Task: estimate the PBEsol result for Mg3CdWO6 (R3m).
Answer: volume 12.6 Å³/atom

Task: estimate the DSH result for CaLa2O6Sn (R-3, rhombohedral).
Answer: calculated band gap 6.86 eV

Task: estimate the r2SCAN result for Ag2Ca3Co2N2Sr (Fmmm, orthorhombic).
Answer: bulk modulus 78 GPa

Task: estimate the r2SCAN result for GeO6V2 (C2/m, monoclinic) (spins ferromagnetic).
Answer: lattice constant a 13.86 Å, lattice constant b 2.861 Å, lattice constant c 4.643 Å, density 4.887 g/cm³, mean distance to the nearest neighbour 1.893 Å and β of the conventional cell 93.44 °

Q: What does HSE06+D3 give for C6H6BIO2 (P-1, triclinic)?
A: The volume is 12.1 Å³/atom.
Experimentally, C6H6BIO2 (P-1) has a volume of 12.37 Å³/atom (193 K, diffraction).

Task: estimate the r2SCAN result for CoMoTi (P3m1, trigonal) (on the lattice of WMoCo).
Answer: mean distance to the nearest neighbour 2.678 Å and mean distance from the Ti site to its 12 nearest neighbours 2.755 Å

Task: estimate the r2SCAN result for silver aluminum selenide (Amm2, orthorhombic).
Answer: density 4.861 g/cm³, mean distance to the nearest neighbour 2.434 Å, lattice constant a 8.362 Å, lattice constant b 8.119 Å and lattice constant c 11.79 Å
Measurements on AgAlSe2 (chalcopyrite, I-42d) find a density of 5.07 g/cm³ (X-ray).

Q: What does PET-OMAD-S+D3(BJ) (machine-learned potential) give for AuCl4K5 (C2/m, monoclinic)?
A: The formation energy is -1.66 eV/atom.